Crystal  Space group  Case  expt.  Functional  Remark  Highest optical phonon frequency at Γ [cm⁻¹]
trigonal Co2In3  P-3m1  -  -  PBEsol  without LO-TO splitting  229
Sc4PtAg3  P4/mmm  -  -  PBEsol  without LO-TO splitting  249
rhombohedral Ta3Co3Al2  R32  -  -  MACE-MPA-0 (machine-learned potential)  without LO-TO splitting  285
rhombohedral Nb2PtAl3  R-3m  -  -  MACE-MPA-0 (machine-learned potential)  without LO-TO splitting  375
monoclinic C8H20AsLiO4  C2/c  at 3 gigapascals  -  r2SCAN+D3(BJ)  without LO-TO splitting  3161
Ag2SiSeTe2  Cmc21  -  -  PET-OMat-S+D3(BJ) (machine-learned potential)  without LO-TO splitting  387
tetragonal WNi5Al4  P4/mmm  -  -  PET-OMat-S (machine-learned potential)  without LO-TO splitting  328
rhombohedral BaGa2Al2O7  R32  -  -  SevenNet-l3i5 (machine-learned potential)  without LO-TO splitting  885
orthorhombic MgGa2SnN4  Pmm2  -  -  PBEsol  without LO-TO splitting  752
orthorhombic Sr3Zn6Al3PbGe2  Fmm2  -  -  PET-OMat-S (machine-learned potential)  without LO-TO splitting  298
tetragonal silicon(IV) oxide  I41/amd  -  SiO2 (rutile (stishovite), P42/mnm): highest zone-centre phonon 967 cm⁻¹ (Raman scattering)  PBEsol  without LO-TO splitting  922
tetragonal LiHg2TlS4  I-42m  -  -  SevenNet-0+D3(BJ) (machine-learned potential)  without LO-TO splitting  358
tetragonal Al2GeO2  I4/mmm  -  -  MACE-MPA-0 (machine-learned potential)  without LO-TO splitting  688
K2Al3  I4/mmm  -  -  PET-OMat-S (machine-learned potential)  without LO-TO splitting  425
rhombohedral Ti2GeN  R-3m  -  -  PBEsol  without LO-TO splitting  620
cubic Fe2CrMn  Fm-3m  -  -  PBEsol  without LO-TO splitting  269
Ti3MoC4  I4/mmm  -  -  PET-OMAD-S (machine-learned potential)  without LO-TO splitting  645
Ag4Ni4Bi  I4/mmm  -  -  PBEsol  without LO-TO splitting  222
tetragonal MgCdZn2S4  I-42m  -  -  PET-OMAD-S (machine-learned potential)  without LO-TO splitting  368
tetragonal Fe2Co3Pt2Ni  I-4m2  -  -  PET-OMat-S (machine-learned potential)  without LO-TO splitting  229
monoclinic Cd6SSeTe4  Cm  -  -  PBEsol  without LO-TO splitting  289
V5RuFe4  P4/mmm  -  -  SevenNet-l3i5 (machine-learned potential)  without LO-TO splitting  308
Na2H11PO8  Pmn21  +1.5% uniaxial strain along [100]  -  r2SCAN+D3(BJ)  without LO-TO splitting  3590
monoclinic Au8Zn2Al  C2/m  -  -  r2SCAN  without LO-TO splitting  273
NaCl-type lanthanum monophosphide  -  -  -  LDA  without LO-TO splitting  171
scheelite-type NaO4I  I41/a  under biaxial strain of -0.5% in the (001) plane  unstrained NaO4I (I41/a): highest zone-centre phonon 847.3 cm⁻¹ (powder, 293 K, Raman)  PBEsol  without LO-TO splitting  813
monoclinic Pd2Ga  C2/m  -  -  HSE06  without LO-TO splitting  223
tetragonal Ta2AuNiCu2In2  P-4m2  -  -  PBEsol  without LO-TO splitting  203
AuCu3-type YSn3  Pm-3m  -  -  rev-vdW-DF2  without LO-TO splitting  140
C12H4F4Cl2O2  P-1  -  -  rVV10  without LO-TO splitting  3133
tetragonal Na2InAlSe4  I-4  -  -  r2SCAN  without LO-TO splitting  364
PdFeCo6  Cmmm  -  -  r2SCAN  without LO-TO splitting  282